Y3Sc4N7 (space group Cm), -2% biaxial strain in the (001) plane | DFT (PBE) | V/N: 12.5 Å³ per atom
LaAlY2O6 (space group P3m1) | DFT (PBE) | mass per unit volume: 5.476 g/cm³ | mean nearest-neighbour distance: 2.195 angstrom | a-axis length: 3.646 angstrom | unit-cell parameter c: 11.58 angstrom | average nearest-neighbor distance at the 4-coordinate Al site: 2.053 angstrom
Mo4 S1 Se7 (space group Pm, No. 6), +2.4% uniaxial strain along [100], other dimensions held | PBE+D3(BJ) (remark: doubtful) | electron effective mass: 0.62 m_e
dimagnesium plumbide (space group Fm-3m, No. 225), +3% uniaxial strain along [001], other dimensions held | EAM (force field) | strain energy: 2.243 meV atom⁻¹ | uniaxial stress (+ tensile, − compressive): 0.751 GPa
Pt1 Si3 Zr4 (space group Pm, No. 6) | DFT (PBE) | V/N: 18.5 Å³ per atom
cubic antiperovskite K3OCl | DFT-LDA | Δn (ne − no): 0.000
Ge3 N8 Si3 (space group P-6, No. 174), -2% biaxial strain in the (0001) plane | DFT (PBE) | computed smallest valence-to-conduction band gap at the same k-point: 3.551 eV
cubic perovskite PbSnO3 (space group Pm-3m) | r2SCAN+rVV10 | V/N: 13.4 Å³ per atom; vs lab value: PbSnO3 (Fd-3m): volume 15.39 Å³/atom (diffraction)